First-principles data

Calculations on trigonal SnNiIn2 in P3m1 (at a pressure of 2 GPa) with PBE yield a density of states within about 0.2 eV of the Fermi level of 0.522 states/eV per atom.

Calculations on monoclinic NbTaO5 in Pm (under uniaxial strain of +1.5% in the [001] direction) with vdW-DF-cx (remark: doubtful) yield an electron effective mass of 0.60 m_e.

With PET-MAD-S 1.6 (machine-learned potential), we obtain for orthorhombic Ti2ZrHfSi8 in Amm2 a formation energy of -0.57 eV/atom.

Calculations on Sn3Si5 in Amm2 with r2SCAN (remark: doubtful: it includes the strain energy of another functional's geometry) yield a formation energy of 0.16 eV/atom.

With PBE, we obtain for monoclinic In4NPAs2 in Pm (under uniaxial strain of -1.2% in the [010] direction) a lattice constant a of 6.762 Å, a lattice constant b of 4.066 Å, a lattice constant c of 7.204 Å, a density of 5.483 g/cm³, a mean distance to the nearest neighbour of 2.412 Å and a shortest distance from In to its first shell of neighbours of 2.210 Å.

Calculations on hexagonal BaSi2 in P6/mmm (at a pressure of 0.5 GPa) with PBE (remark: without LO-TO splitting) yield a highest zone-center phonon of 396 cm-1. When BaSi2 (orthorhombic, Pnma) is measured, the highest zone-centre phonon is 486 cm⁻¹ (film, Raman microscopy).

Calculations on triclinic FeCd3C4O12 in P-1 with PBE+U yield a largest spin moment on one atom of 3.770 μB.

With PBE, we obtain for tetragonal Zr2PbCaO6 in P4/mmm (remark: doubtful) an electron effective mass of 0.71 m_e.

With PBE, we obtain for cubic Ge2HfTiO6 in Fm-3m (remark: doubtful) a hole mass (harmonic mean over directions) of 1.590 m_e.

Calculations on orthorhombic FeTiH2 in Pmma with PW91 yield a magnetic moment of 0.28 μB/atom.

With PBEsol, we obtain for rhombohedral AlGa3TlP5 in R3m a formation energy of -0.28 eV/atom.

Calculations on NbMo3S7Se in Pm (+3% biaxial strain in the (001) plane) with LDA yield a calculated band gap of 0.00 eV.

With PBEsol, we obtain for CoPdNi2Si8 in Cm (-0.8% biaxial strain in the (001) plane) a calculated band gap of 0.00 eV.

With PBE+D3(BJ), we obtain for monoclinic SeS2 in C2 (+2% biaxial (010) strain at constant perpendicular cell length) an energy relative to the unstrained cell of 4.575 meV/atom and a mean in-plane stress, positive in tension of 1.488 GPa.

With r2SCAN+rVV10, we obtain for Co3PdTe4 in P2/m (remark: doubtful) a density of states within about 0.2 eV of the Fermi level of 0.880 states/eV per atom.

Calculations on δ-TiH2 (under uniaxial strain of -2.4% in the [111] direction) with r2SCAN yield a lattice constant a of 4.414 Å, a density of 3.856 g/cm³, a mean distance to the nearest neighbour of 1.889 Å, a shortest distance from Ti to its first shell of neighbours of 1.889 Å, a longest distance from Ti to its first shell of neighbours of 1.919 Å and a mean transverse strain of 1.339 %. In experiments on unstrained TiH2 (Fm-3m), a = 4.453 Å (powder, 295 K, X-ray diffraction). In experiments on unstrained TiH2 (fcc, Fm-3m), the density is 3.752 g/cm³.

Calculations on Hf3GeO8 in Cmmm (at 9 GPa) with PBEsol (remark: doubtful) yield a hole mass (harmonic mean over directions) of 0.827 m_e.

With PBE, we obtain for trigonal TiO2 in P3221 a calculated band gap of 3.41 eV. Experimentally, TiO2 (phase not stated) has a band gap of 3.2 eV (pure).

With GFN1-xTB (tight binding), we obtain for monoclinic Mo4Se7Te in Cm (under uniaxial strain of +2% in the [001] direction, other dimensions fixed) an electron effective mass of 0.82 m_e.

With r2SCAN, we obtain for rhombohedral Pd4Se3S5 in R3 (-0.8% (0001) biaxial strain) a density of states within about 0.4 eV of the Fermi level of 0.563 states/eV per atom, an energy relative to the unstrained cell of 1.033 meV/atom and a mean in-plane stress, positive in tension of -1.089 GPa.

With LDA, we obtain for rhombohedral Ga2InScO6 in R3 a formation energy of -2.45 eV/atom.

Calculations on monoclinic VMoTa2C4 in C2/m (+2% (001) biaxial strain) with PW91 yield a calculated band gap of 0.00 eV.

With LDA, we obtain for monoclinic Ag3SiP7 in P21/m (remark: doubtful: the gap is so narrow that the bands may be inverted) a hole mass (harmonic mean over directions) of 0.503 m_e.

Calculations on tetragonal Si3C2Ge in I-4m2 with PBE yield a formation energy of 0.17 eV/atom.

With PBE+D3, we obtain for trigonal ZnSiN2 in P3m1 (remark: without LO-TO splitting) a highest zone-center phonon of 1002 cm-1.

With LDA, we obtain for tetragonal TeMoO6 in P4/mbm (at a pressure of 20 GPa) (remark: doubtful) a hole mass (harmonic mean over directions) of 1.808 m_e.

With PBEsol, we obtain for orthorhombic NbZr2HfSi4 in Pmm2 a density of states within about 0.2 eV of the Fermi level of 0.504 states/eV per atom.

Calculations on tetragonal FeSe in P4/nmm (-1.5% biaxial (001) strain at constant perpendicular cell length) with rev-vdW-DF2 (remark: doubtful) yield a mean distance to the nearest neighbour of 2.296 Å, a shortest distance from Se to its first shell of neighbours of 2.296 Å and a longest distance from Se to its first shell of neighbours of 2.296 Å.

With PBEsol, we obtain for orthorhombic VTaS5 in Amm2 a magnetic moment of 0.10 μB/atom.

With PBEsol, we obtain for InGa3N3As in P3m1 (-1.2% uniaxial strain along [0001]) a lattice constant a of 3.451 Å, a lattice constant c of 11.48 Å, a density of 6.181 g/cm³, a mean distance to the nearest neighbour of 2.034 Å, a shortest distance from As to its first shell of neighbours of 2.325 Å and a longest distance from As to its first shell of neighbours of 2.461 Å.

Calculations on gamma-SnF2 in P41212 with PBEsol yield a calculated band gap of 3.10 eV.

Calculations on rhombohedral InF3 in R-3c with r2SCAN yield an elastic constant C44 of 41.98 GPa, a Poisson's ratio (Hill average) of 0.147, a longitudinal speed of sound in a polycrystal of 3.333 km/s, a transverse speed of sound in a polycrystal of 2.143 km/s and an elastic Debye temperature of 286.6 K.